formula & symmetry & case & theory & average volume per atom [Å^3/atom] & expt. \\
\hline
tetragonal ZrPt3 & I4/mmm & - & OFR2 & 16.2 & ZrPt3 (Pm-3m): volume 15.88 Å³/atom (diffraction) \\
monoclinic calcium selenite (CaSeO3) & P21/c & - & MACE-MPA-0 (machine-learned potential) & 15.1 & - \\
tetragonal BaMgIn3 & I-4m2 & -1.5% uniaxial strain along [100] & GGA-PBEsol & 28.1 & - \\
Nb3PtS6Se2 & P3m1 & - & rev-vdW-DF2 & 20.1 & - \\
hexagonal Pt2In & P63/mmc & -2% biaxial strain in the (0001) plane & WC & 16.5 & - \\
tetragonal K3In2Br5 & I4/mmm & - & MACE-MPA-0 (machine-learned potential) & 38.1 & - \\
hexagonal PdNi4In & P-6m2 & - & SevenNet-l3i5 (machine-learned potential) & 13.3 & - \\
L12 TiCo3 & Pm-3m & - & EAM (force field) & 12.6 & volume 11.38 Å³/atom (diffraction) \\
Cd5S3Te2 & Imm2 & +1.5% biaxial strain in the (010) plane & Stillinger-Weber (force field) & 28.8 & - \\
rhombohedral La2Fe17 & R-3m & +1% biaxial strain in the (0001) plane & MACE-MPA-0 (machine-learned potential) & 14.4 & - \\
tetragonal GeSi5C6 & P-4m2 & - & GFN1-xTB (tight binding) & 11.4 & - \\
tetragonal Sc4CoAg3 & P4/mmm & +1.2% uniaxial strain along [001] & PET-OMat-S (machine-learned potential) & 19.1 & - \\
tetragonal Fe6Cu3PdIr2 & P4/mmm & - & GGA-PBEsol & 12.1 & - \\
orthorhombic Fe4Co2PtNi3 & Amm2 & at 9 GPa & GGA-PBEsol & 10.8 & - \\
As4SO7 & P-1 & - & r2SCAN+D3(BJ) & 16.2 & - \\
cubic molybdenum hexafluoride (MoF6) & Im-3m & at 6 GPa & rev-vdW-DF2 & 14.8 & MoF6 (Pnma) at ambient pressure: volume 14.84 Å³/atom (diffraction) \\
cubic V4MnMo3 & Im-3m & - & r2SCAN meta-GGA & 13.7 & - \\
tetragonal TaRu2Al2Ge & I4/mmm & - & HISS+SOC & 14.0 & - \\
MoPtSi & Cmmm & - & HSE06 hybrid DFT & 14.5 & - \\
hexagonal U2NiZnSn2 & P-6m2 & - & GGA-PBEsol & 19.2 & - \\
hexagonal Pd2Ge & - & - & MACE-MPA-0 (machine-learned potential) & 15.5 & - \\
tetragonal Pd6CoSi7 & P4/mmm & - & HSE06 hybrid DFT & 13.4 & - \\
monoclinic Ru4Ag2CuNi5 & Cm & Cm order with 44% unlike pairs & r2SCAN meta-GGA & 13.2 & - \\
monoclinic silicon dioxide (SiO2) & Cc & +1.5% biaxial strain in the (001) plane & MACE-MPA-0 (machine-learned potential) & 16.3 & unstrained SiO2 (Cc): volume 14.65 Å³/atom (diffraction) \\